First-principles data

1. YZn3Sb3 (yttrium zinc antimonide) (space group P6_3/mmc, no. 194): r²SCAN+rVV10 atomic volume 25.8 A^3/atom
2. MgCdPb2P4 (magnesium cadmium lead phosphide) (space group I-4, no. 82): r²SCAN atomic volume 26.8 A^3/atom
3. SnCuGe (tin copper germanide) (space group F-43m, no. 216): DFT-LDA atomic volume 18.6 A^3/atom
4. Hf-Rh-Pd compound HfRh2Pd (space group P4/mmm, no. 123): GGA-PBEsol atomic volume 15.0 A^3/atom
5. Mg4TeSe3 (space group P-43m, no. 215): r²SCAN atomic volume 27.9 A^3/atom
6. Sn2GeSi2 (space group R-3m, no. 166): TM atomic volume 25.5 A^3/atom
7. cadmium gallium selenide (CdGa2Se4) (space group P-42m, no. 111): GGA-PBEsol atomic volume 25.3 A^3/atom [experiment: CdGa2Se4 (I-4): volume 25.28 Å³/atom (diffraction)]
8. RbZnSbCl6 (space group P312): MS-B86bl atomic volume 33.9 A^3/atom
9. Mg-In-Ga compound Mg5InGa (space group P4/mmm, no. 123): SCAN+rVV10 atomic volume 22.0 A^3/atom
10. Zr-Ni-Pd compound Zr4NiPd (space group P4/mmm, no. 123): SevenNet-l3i5 (machine-learned potential) atomic volume 19.4 A^3/atom
11. Ni-Ga-Sn compound Ni2Ga2Sn (space group P-3m1, no. 164), biaxial ε∥ = -4.5%, (0001) plane: r²SCAN+SOC atomic volume 14.5 A^3/atom
12. Co-Ni-Ga compound CoNi2Ga (space group P4/mmm, no. 123), uniaxial [001] strain of -3%: HSEsol atomic volume 11.1 A^3/atom